Simulation summary

| crystal | space group | method | volume [Å³/atom] | expt. |
|---|---|---|---|---|
| β-cristobalite SiO₂ | I4̄2d, #122 | non-SCC DFTB (tight binding) | 14 | SiO2 (P3121): volume = 12.62 Å³/atom (diffraction) |